Task: estimate the DFT-PBEsol result for the iron indium tin antimonide Fe6In2SnSb (P-6m2, no. 187).
Answer: total magnetic moment per atom 1.24 μB per atom

Task: estimate the DFT-r2SCAN result for Li14P2N6O3 (P-3) (-2.4% biaxial strain in the (0001) plane) (remark: doubtful).
Answer: hole effective mass (harmonic mean over directions) 2.212 m_e

Q: What does DFT-r2SCAN give for PbSn2Se3 (P21/m) (remark: doubtful: it includes the strain energy of another functional's geometry)?
A: The formation energy from the elements is -0.42 eV atom⁻¹.

Q: What does HSE06+D3(BJ) give for C12H8AuN5O3 (C2, no. 5)?
A: The theoretical electronic band gap is 2.42 eV.

Q: What does EAM (force field) give for intermetallic Co3Ni (P4/mmm, no. 123)?
A: The volume is 11.1 Å3/atom.

Q: What does DFT-r2SCAN give for SnGeCSi5 (P222, no. 16) (+3% uniaxial strain along [001])?
A: The density of electronic states g(E) within roughly 0.2 eV on either side of the Fermi level is 0.131 states/eV per atom, the E_strained − E_unstrained is 7.113 meV/atom and the uniaxial stress σ (positive in tension) is 4.034 GPa.

Q: What does MACE-MPA-0 (machine-learned potential) give for the cesium cadmium lead oxide Cs2CdPbO4 (P1, no. 1)?
A: The polycrystalline shear modulus in the Voigt-Reuss-Hill approximation is 26.17 GPa, the E_VRH is 69.25 GPa, the Γ-point frequency of the computational cell's topmost phonon branch is 466.7 cm-1, the relative energy vs. P2/m ordering is 10.96 meV/atom, the ν_H is 0.323 and the longitudinal sound velocity v_l (polycrystalline) is 3.741 km s⁻¹.

Task: estimate the DFT-PBEsol result for the cadmium hafnium tin oxide Cd4Hf3SnO12 (P-1, no. 2) (+1.5% uniaxial strain along [001]).
Answer: volume 12.3 Å3/atom

Task: estimate the TASK result for Cu2HPSe4 (P1, no. 1).
Answer: theoretical electronic band gap 0.89 eV

Q: What does DFT-r2SCAN give for intermetallic IrPtNi3Al5 (P4mm, no. 99) (+1.2% biaxial strain in the (001) plane)?
A: The volume is 12.7 Å3/atom.

Task: estimate the DFT-HSE06 result for SiO2 (P2_1/c, no. 14).
Answer: theoretical electronic band gap 7.47 eV
In the lab, SiO2 (amorphous, fused silica) shows a band gap of 9.0 eV (298 K).

Q: What does DFT-r2SCAN give for intermetallic NbW4Mo5 (P4/mmm, no. 123)?
A: The cell length a is 3.173 Å, the unit-cell parameter c is 15.88 Å, the crystal density is 13.59 g cm⁻³, the average nearest-neighbour interatomic distance is 2.740 Å, the shortest W nearest-neighbour distance is 2.731 Å and the first-shell W bond distance (max.) is 2.751 Å.

Q: What does BEEF-vdW give for Ag2Te2Se (C2/m, no. 12)?
A: The density of electronic states g(E) within roughly 0.2 eV on either side of the Fermi level is 0.598 states/eV per atom.

Q: What does DFT-r2SCAN give for Ti2HfIr2CoAl2 (P-4m2)?
A: The density of electronic states g(E) within roughly 0.2 eV on either side of the Fermi level is 0.568 states/eV per atom, the polycrystalline shear modulus in the Voigt-Reuss-Hill approximation is 76.10 GPa, the E_VRH is 201.4 GPa, the stiffness matrix element C11 is 285.4 GPa, the stiffness matrix element C12 is 137.6 GPa and the stiffness matrix element C13 is 165.5 GPa.

Q: What does mBEEF give for MnIr3Al2 (P-3m1) (at 20 GPa)?
A: The total magnetic moment per atom is 0.68 μB per atom.

Task: estimate the DFT-HSE06 result for AgHf2N3 (P-3m1) (on the lattice of NaHf2N3).
Answer: theoretical smallest direct gap 3.201 eV

Q: What does DFT (LDA) give for HgTe (F-43m) (-3% biaxial strain in the (110) plane)?
A: The volume is 32.6 Å3/atom.
As measured, unstrained HgTe (F-43m) has a volume of 33.50 Å³/atom (diffraction).

Task: estimate the DFT (LDA) result for the cesium rubidium potassium arsenide Cs4RbKAs2 (P-6m2, no. 187) (on the lattice of Cs4RbKSb2).
Answer: density of electronic states g(E) within roughly 0.2 eV on either side of the Fermi level 0.460 states/eV per atom

Q: What does DFT-PBEsol give for Mn2FeAs (F-43m)?
A: The cell length a is 5.637 Å, the crystal density is 8.925 g cm⁻³, the average nearest-neighbour interatomic distance is 2.441 Å, the shortest As nearest-neighbour distance is 2.441 Å and the first-shell As bond distance (max.) is 2.441 Å.

Task: estimate the r2SCAN+SOC result for C4H7BrClNS2 (Cc, no. 9) (remark: doubtful: it includes the strain energy of another functional's geometry).
Answer: formation energy from the elements -0.15 eV atom⁻¹

Task: estimate the HSEsol result for Mg7S5Se2 (R-3m, no. 166) (-2.4% biaxial strain in the (0001) plane).
Answer: theoretical electronic band gap 2.68 eV

Task: estimate the BEEF-vdW result for SrB2PbO6 (R-3, no. 148).
Answer: volume 13.3 Å3/atom

Task: estimate the SG4 result for KCaPO4 (P2_1/c, no. 14).
Answer: average electron effective mass 0.57 m_e

Task: estimate the DFT-r2SCAN result for Al5As4Sb (R-3m, no. 166) (remark: doubtful).
Answer: density of electronic states g(E) within roughly 0.2 eV on either side of the Fermi level 0.257 states/eV per atom

Task: estimate the HSE06+D3 result for C7H8N4S (P2_1, no. 4) (at 2 GPa).
Answer: crystal density 1.698 g cm⁻³, average nearest-neighbour interatomic distance 1.186 Å, shortest N nearest-neighbour distance 1.025 Å, first-shell N bond distance (max.) 1.444 Å and volumetric strain -13.40 %

Task: estimate the DFT-r2SCAN result for Rh3Co2 (R-3m).
Answer: formation energy from the elements 0.05 eV atom⁻¹

Q: What does DFT-HSE06 give for Sc2In2P3F3 (C2) (-3% uniaxial strain along [010])?
A: The theoretical electronic band gap is 1.18 eV.

Task: estimate the DFT-PBEsol result for CsFeI2Br (C2/m) (spins parallel).
Answer: maximum local spin moment 3.192 Bohr magnetons

Task: estimate the MACE-MPA-0 (machine-learned potential) result for the hafnium gallium nitride Hf2GaN (R3m, no. 160) (remark: without LO-TO splitting).
Answer: maximum zone-center phonon frequency (no LO-TO splitting) 345 cm-1

Q: What does DFT-PBEsol give for PbLaFeSnO6 (Pc, no. 7) (remark: not the ground state)?
A: The minimum optical phonon frequency ω_min at the Γ point (imaginary modes negative) is 48.38 cm-1.

Task: estimate the r2SCAN+D3(BJ) result for C2H6Zn (P2_1/c, no. 14) (on the lattice of C2H6Cd).
Answer: average electron effective mass 0.65 m_e

Q: What does DFT-r2SCAN give for BSc3N4 (Imm2, no. 44)?
A: The average electron effective mass is 0.44 m_e.